Computed values

F12 Ga1 Rb4 V1 (P3̄m1) (uniaxial [0001] strain of -1.5%) was studied in PET-MAD-S 1.6 (machine-learned potential), where its volume equals 16 Å³ per atom.

Within PBE+D3(BJ), monoclinic InSe (C2/m) is found to have a volume of 26 Å³ per atom.

hexagonal close-packed Mg was studied in GGA-PBE, where its volume equals 23 Å³ per atom. In the lab, it shows a volume of 23.24 Å³/atom (diffraction).

zinc-blende InAs ((001)-plane biaxial strain: +2%) was studied in PBE+D3, where its volume equals 30 Å³ per atom. In experiments on unstrained InAs (F-43m), the volume is 27.79 Å³/atom (diffraction).

Hg6 O7 Si2 (C2/m) (uniaxial [010] strain of +0.5%) was studied in GGA-PBEsol, where its volume equals 17 Å³ per atom. Measurements on unstrained Hg6 O7 Si2 (C2/m) find a volume of 16.74 Å³/atom (diffraction).

pyrochlore In₂Si₂O₇ (under 6 GPa pressure) was studied in r2SCAN meta-GGA, where its volume equals 9 Å³ per atom. As measured, In2Si2O7 (C2/m) at ambient pressure has a volume of 11.89 Å³/atom (300 K, diffraction).

Within PET-MAD-S 1.6 (machine-learned potential), C1 N1 Zr2 (Pnnm) is found to have a volume of 13 Å³ per atom.

Al1 As6 Ga5 (Cm) ((001)-plane biaxial strain: -1%) was studied in CHGNet 0.3.0 (machine-learned potential), where its volume equals 24 Å³ per atom.